Computed values

Experiment gives BaSbSe2F (P-1) a volume of 26.88 Å³/atom (293 K, diffraction). We ran optB86b-vdW on BaSbSe<sub>2</sub>F (P4/nmm) and found that its volume per atom is 26.0 Å3/atom.
We ran strained cells' stresses (r2SCAN+rVV10) on pyrite-type CdSe2 (Pa-3) (temperature: 600, bands: hse06, carriers: holes, doping: 19) and found that its P-wave modulus (AMSET input) is 91 GPa.
When CaNiCrO(PO<sub>4</sub>)<sub>2</sub> (Pnma) is calculated with r2SCAN+U, the r2SCAN+U BTE phonon MFP at 50% thermal conductivity accumulation at room temperature is 29.3 nm and the 4-phonon to total scattering rate ratio τ<sub>4ph</sub>⁻¹/τ<sub>tot</sub>⁻¹ for heat-carrying modes (phonon BTE, r2SCAN+U, 300 K) is 16.8 %.
When a (11-22)-oriented surface of Ni<sub>2</sub>NbGa (P6<sub>3</sub>/mmc) is calculated with r2SCAN, the work function is 4.16 eV.
When In4SbTe3 (I4/mmm) is calculated with r2SCAN, with independent particles, the k<sub>film</sub>(193 nm) is 1.79 and the n (film, λ = 193 nm) is 1.23.
We ran r2SCAN+rVV10 on the (001) surface of Y3AuO (Cmcm) and found that its surface formation energy is 1.30 J/m2.
When Ca<sub>2</sub>NdTaO<sub>6</sub> (P2<sub>1</sub>) (temperature: 300) is calculated with r2SCAN, the lattice contribution to the thermal conductivity at room temperature, maximized over direction (Boltzmann equation, r2SCAN functional) is 2.23 W m-1 K-1, the isotopically pure average lattice thermal conductivity at room temperature (r2SCAN, BTE) is 2.16 W m-1 K-1, the four-phonon scattering rate of heat-carrying phonons normalized to their total rate at room temperature (Boltzmann equation, r2SCAN functional) is 16.5 %, the phonon mean free path at 50% cumulative lattice thermal conductivity at room temperature (BTE, r2SCAN) is 29.8 nm, the BTE-calculated LTC along the a axis at room temperature using r2SCAN is 2.09 W m-1 K-1 and the b-axis κ<sub>l</sub> at room temperature obtained by solving the BTE with the r²SCAN functional is 2.23 W m-1 K-1.
When HoCuAs<sub>2</sub> (P4/nmm) is calculated with r2SCAN, the formation enthalpy is -0.94 eV atom⁻¹.
When AgZn<sub>2</sub>InS<sub>4</sub> (I-42m) is calculated with strained cells' levels (r2SCAN, without spin-orbit coupling), the conduction-band deformation potential is 5.1 eV.
We ran r2SCAN on La<sub>3</sub>Rh<sub>4</sub>Ge<sub>4</sub> (Immm) and found that its bulk modulus K is 119 GPa.
When Zn2Ge2AsP3 (C2) is calculated with r2SCAN, the BTE-calculated LTC along the a axis at room temperature using r2SCAN is 27.49 W m-1 K-1, the b-axis κ<sub>l</sub> at room temperature obtained by solving the BTE with the r²SCAN functional is 25.81 W m-1 K-1, the lattice thermal conductivity κ<sub>L</sub> in the c direction at room temperature from the phonon BTE with the r2SCAN functional is 29.73 W m-1 K-1, the phonon mean free path at 50% cumulative lattice thermal conductivity at room temperature (BTE, r2SCAN) is 360.3 nm, the isotopically pure average lattice thermal conductivity at room temperature (r2SCAN, BTE) is 29.47 W m-1 K-1 and the four-phonon scattering rate of heat-carrying phonons normalized to their total rate at room temperature (Boltzmann equation, r2SCAN functional) is 7.0 %.
When BeSnP2 (I-42d) is calculated with PBEsol, with HSE06's band energies, the hole mobility weighted by the density-of-states effective mass to the power 3/2 is 130 cm2/V·s and the μ<sub>p</sub> in the basal plane of a uniaxial (tetragonal, trigonal or hexagonal) crystal is 450 cm2/V·s.
When Mn5Co3 (Cmmm) is calculated with r2SCAN+DMFT at 600 K with a fixed double counting, the daylight transmittance of a 10 nm film of the metal from dynamical mean-field theory is 18 %, the PM-phase bandgap E<sub>g</sub> in the DMFT calculation of optical spectra is 0.0 eV, the optical spectral weight ratio SW_DMFT/SW_band (0.5 eV cutoff) is 46 %, the DMFT absorption coefficient at 5000 nm is 30.9 per μm, the reflectivity at 5000 nm (DMFT) is 85 % and the α<sub>sol</sub> (flat surface, DMFT) is 31.4 %.
When Sr<sub>3</sub>Sc<sub>4</sub>O<sub>9</sub> (R3) is calculated with HSE06, the calculated electronic band gap is 5.07 eV.
We ran Boltzmann equation in r2SCAN on B3 BeSe and found that its relative coherence contribution to the lattice thermal conductivity at room temperature (BTE, r2SCAN) is 0.34 %, its lattice thermal conductivity anisotropy ratio κ<sub>max</sub>/κ<sub>min</sub> at room temperature (BTE, r2SCAN) is 1.00, its minimum principal component of κ<sub>ph</sub>(300 K) from the BTE at the r²SCAN level is 100.24 W m-1 K-1, its r2SCAN Boltzmann-equation mean phonon linewidth relative to frequency at room temperature is 0.20 % and its avg. lattice thermal conductivity (LTC) at room temperature with the r2SCAN meta-GGA is 100.0 W m-1 K-1.
When the (211) surface of Ti3W13 (Amm2) is calculated with r2SCAN, the surface formation energy is 3.56 J/m2.
When Sc<sub>5</sub>WRu<sub>6</sub> (Cmmm) is calculated with r2SCAN, the formation enthalpy is -0.56 eV atom⁻¹.
We ran HSE06 on LiCdAlTe<sub>3</sub> (Cm) and found that its net magnetic moment μ is 0.00 Bohr magnetons per atom.
When LiScSeS (P3m1) is calculated with r2SCAN, the bulk modulus K is 51 GPa.
When the (10-12) surface of MgCd7O8 (P-6m2) is calculated with r2SCAN, the surface formation energy is 0.88 J/m2.
When the (010) surface of CaAu10Al2 (Fmmm) is calculated with r2SCAN, the surface formation energy is 0.81 J/m2.
When Mn<sub>7</sub>Pt<sub>9</sub> (I4/mmm) is calculated with r2SCAN, the calculated electronic band gap is 0.00 eV.
We ran Boltzmann equation in r2SCAN on BaGd2S4 (Pnma) (remark: without scattering by spins) and found that its lattice thermal conductivity anisotropy ratio κ<sub>max</sub>/κ<sub>min</sub> at room temperature (BTE, r2SCAN) is 2.23, its minimum principal component of κ<sub>ph</sub>(300 K) from the BTE at the r²SCAN level is 2.00 W m-1 K-1 and its avg. lattice thermal conductivity (LTC) at room temperature with the r2SCAN meta-GGA is 2.93 W m-1 K-1.
We ran DD-r2SCANH with spin-orbit coupling on CsAcNb2O7 (P4/mmm) and found that its lowest direct band-to-band transition energy minus band gap in DD-r2SCANH is 0.15 eV.
When SbSeBr (Pnma) is calculated with HSE06, with r2SCAN's spin-orbit correction, the calculated energy gap of the photodiode's absorbing layer is 1.71 eV.
We ran r2SCAN+rVV10 on the (01-18) surface of Ca2N (R-3m) and found that its surface formation energy is 0.88 J/m2.
We ran phonons at Γ and the response to a field (r2SCAN+rVV10) on AgCd2InS4 (Pmn21) (temperature: 600, bands: hse06, carriers: holes, doping: 19) and found that its static dielectric constant ε<sub>s</sub> (AMSET input) is 8.9 and its effective polar-mode energy E<sub>po</sub> is 35 meV.
When Co<sub>2</sub>Ga<sub>2</sub>Ge (P-3m1) is calculated with r2SCAN+rVV10, the formation enthalpy is -0.17 eV atom⁻¹.
When Ba<sub>5</sub>Cr<sub>5</sub>O<sub>14</sub> (P-3m1) is calculated with r2SCAN, the G-modulus is 52 GPa and the E is 133 GPa.
We ran the Boltzmann equation for a metal (on r2SCAN's electron-phonon coupling, with PBEsol's spin-orbit correction) on Hf<sub>3</sub>ZnN (Cmcm) and found that its electron MFP at room temperature (r²SCAN, incl. SOC correction if any) is 3.4 nm, its phonon-limited electrical resistivity at room temperature is 44.17 μΩ cm, its electrical resistivity of a square nanowire 8 nm wide at room temperature (r2SCAN, with any SOC correction) is 29.5 μΩ cm, its Drude momentum relaxation time of electrons at room temperature in r2SCAN, with any spin-orbit coupling correction included is 7.5 fs, its resistivity anisotropy ρ<sub>max</sub>/ρ<sub>min</sub> (r2SCAN, with any spin-orbit correction) is 3.55 and its r2SCAN electron-phonon resistivity at room temperature in the lowest-resistivity direction, including any SOC correction is 24.03 μΩ cm.
When CdIrF<sub>6</sub> (R-3) is calculated with HSE06, the calculated direct gap E<sub>g</sub>^dir is 2.08 eV.
When Sn<sub>2</sub>O<sub>3</sub> (R-3) is calculated with rev-vdW-DF2, the volume per atom is 17.4 Å3/atom.